Crystal  Space group  Case  Functional  Remark  Result  lab value
ZnVAlO4  Imma  -  PBEsol  -  net magnetic moment μ 0.29 Bohr magnetons per atom  -
Y2ZnAl  No. 123  -  PET-OMAD-S (machine-learned potential)  without LO-TO splitting  highest-frequency Γ mode without LO–TO splitting 236 cm^-1  -
zinc metagermanate (ZnGeO3)  No. 38  +2% uniaxial strain along [010]  HSE06  -  computed smallest direct gap 3.300 eV  -
LaAgSb  P63/mmc  -  PBEsol  -  bulk modulus B_0 69 GPa  -
BeZn3SeTeS2  Pmm2  -  r2SCAN+D3(BJ)  doubtful  directionally averaged hole effective mass (harmonic mean) 0.466 m_e  -
Ir2PdGa3  No. 123  -  MACE-MPA-0 (machine-learned potential)  -  average volume per atom 14.4 Å³/atom  -
ordered In0.125Ga0.875Se0.75S0.25  No. 156  -2% uniaxial strain along [11-20]  MACE-MPA-0+D3(BJ) (machine-learned potential)  without LO-TO splitting  highest-frequency Γ mode without LO–TO splitting 313 cm^-1  -
PbGe4S2Se3  R3m  -  PET-OMat-S (machine-learned potential)  -  bulk modulus B_0 35 GPa  -
h-TiAl2  -  -2% biaxial strain in the (100) plane  HSE03  -  average volume per atom 15.3 Å³/atom  unstrained TiAl2 (Cmmm): volume = 16.09 Å³/atom (diffraction)
LaAuSn  P63mc  +2% biaxial strain in the (0001) plane  r2SCAN+D3(BJ)  -  E_strained − E_unstrained 8.858 meV/atom; mean in-plane stress (negative in compression) 2.699 GPa  -
CaCu2Sn2  C2/m  -  PET-MAD-S 1.6 (machine-learned potential)  -  enthalpy of formation -0.34 eV atom⁻¹  -
AgLaYAl  F-43m  -  MACE-MPA-0 (machine-learned potential)  -  polycrystalline longitudinal sound velocity 3.901 km s⁻¹; transverse wave speed c_T in a polycrystalline solid 2.093 km s⁻¹; θ_D from the mean sound velocity 234.5 K  -
Mo7Ir  No. 200  -  PET-MAD-S 1.6 (machine-learned potential)  -  bulk modulus B_0 215 GPa  -
ordered Mg0.5Zn0.5KF3  No. 225  on the lattice of MgZnTl2F6  HSE06  -  computed band gap E_g 7.74 eV  -
Si5C3Ge2  Imm2  -  PBEsol  -  computed band gap E_g 0.00 eV  -
ordered Si0.5Ge0.5O2  No. 1  +1% biaxial strain in the (100) plane  PBEsol  -  average volume per atom 13.4 Å³/atom  -